* Mg2AlGaAs2O2 (space group #7): optPBE-vdW average volume per atom 17.3 Å³/atom
* MAX-phase niobium gallium carbide: mBEEF average volume per atom 14.2 Å³/atom
* cinnabar-type HgSe (space group P3221), -1.5% biaxial strain in the (11-20) plane: HSE06+D3(BJ) average volume per atom 24.5 Å³/atom [experiment: unstrained HgSe (F-43m): volume 28.07 Å³/atom (diffraction)]
* Cs5AuBr4 (cesium gold bromide) (space group #139): PET-OMat-S (machine-learned potential) average volume per atom 50.7 Å³/atom
* K4H3F (space group #139), P = 6 GPa: DFT-PBEsol average volume per atom 16.9 Å³/atom
* AgSn2 (space group C2/m): DFT-HSE06 average volume per atom 23.8 Å³/atom
* Zr8AgAuIn2 (space group C2/m), +2% biaxial strain in the (001) plane: PET-MAD-S 1.6 (machine-learned potential) (remark: doubtful: it relaxed to a cell whose proportions differ from the given one's by over 8%) average volume per atom 21.8 Å³/atom
* Al7P2As3Sb2 (space group #160): DFT-PBEsol average volume per atom 23.8 Å³/atom
* In6As5N (space group #157): CHGNet 0.3.0+D3(BJ) (machine-learned potential) average volume per atom 25.7 Å³/atom
* BiGaO2S (space group #99): DFT (LDA) average volume per atom 15.6 Å³/atom
* B19 MoIr (space group #51), under biaxial strain of +1% in the (001) plane: DFT-HSE06 average volume per atom 14.7 Å³/atom [experiment: unstrained MoIr (Pmma): volume 14.64 Å³/atom (diffraction)]
* intermetallic SrAg5 (space group #216), P = 0.5 GPa: PET-OMat-S (machine-learned potential) average volume per atom 21.3 Å³/atom [experiment: SrAg5 (P6/mmm) at ambient pressure: volume 21.47 Å³/atom (diffraction)]
* β-mercuric sulfide (space group #216): PET-MAD-S 1.6+D3(BJ) (machine-learned potential) average volume per atom 25.7 Å³/atom [experiment: volume 25.05 Å³/atom (diffraction)]
* CdHgZn2Se4 (space group I-4): PET-OMAD-S (machine-learned potential) average volume per atom 25.2 Å³/atom
* ordered Mg0.8Zn0.2O (space group #139), P = 3 GPa: DFT-PBEsol average volume per atom 9.3 Å³/atom
* CdSiS3 (space group #148): r2SCAN+D3(BJ) average volume per atom 18.7 Å³/atom